Computed values

GdTaO4 (gadolinium tantalum oxide) [P2/c, monoclinic], +3% shear, axes [010] and [100]
functional: r2SCAN
magnetic moment per atom: 1.17 Bohr magnetons per atom
measured: unstrained GdTaO4 (C2/c): saturation moment per atom 1.147 μB (powder, saturating magnetisation at 2 K and 9 T)

Mg2MnRuAl2 [Cmmm]
functional: N12
magnetic moment per atom: 0.40 Bohr magnetons per atom

Mn-Ni-Cu compound MnNiCu2 [I4/mmm, tetragonal]
functional: HSE06
magnetic moment per atom: 1.23 Bohr magnetons per atom

CrK2OCl5 [Cm, monoclinic]
functional: HSE06
magnetic moment per atom: 0.11 Bohr magnetons per atom

Hf-Fe-Ir-Al compound HfFeIrAl [F-43m, cubic], in the HfFeIrIn lattice
functional: PBEsol
magnetic moment per atom: 0.00 Bohr magnetons per atom

γ′-Ni4N, -1.6% biaxial strain parallel to (001)
functional: optB86b-vdW+SOC
magnetic moment per atom: 0.24 Bohr magnetons per atom

antiperovskite Co4N, uniaxial strain ∥ [111]: -2%
functional: r2SCAN
magnetic moment per atom: 1.34 Bohr magnetons per atom

BaCu3O4 (barium copper oxide) [Cmmm, orthorhombic], uniaxial strain ∥ [001]: +4.5%
functional: BEEF-vdW
magnetic moment per atom: 0.09 Bohr magnetons per atom

corundum V2O3 [R-3c], -3% biaxial strain in the (10-10) plane
functional: LDA
magnetic moment per atom: 0.25 Bohr magnetons per atom

CrCuTe4 [P2/m], +3% biaxial strain in the (100) plane
functional: HSEsol
magnetic moment per atom: 0.51 Bohr magnetons per atom

Ta2NbTiS8 (tantalum niobium titanium sulfide) [Pmm2, orthorhombic]
functional: TM
magnetic moment per atom: 0.07 Bohr magnetons per atom

YBaCuFeO5 [P4mm], +1% uniaxial strain along [001]
functional: HSE06
remark: not the ground state; doubtful: the run may have ended in a false, metastable or unconverged electronic or spin state
magnetic moment per atom: 0.56 Bohr magnetons per atom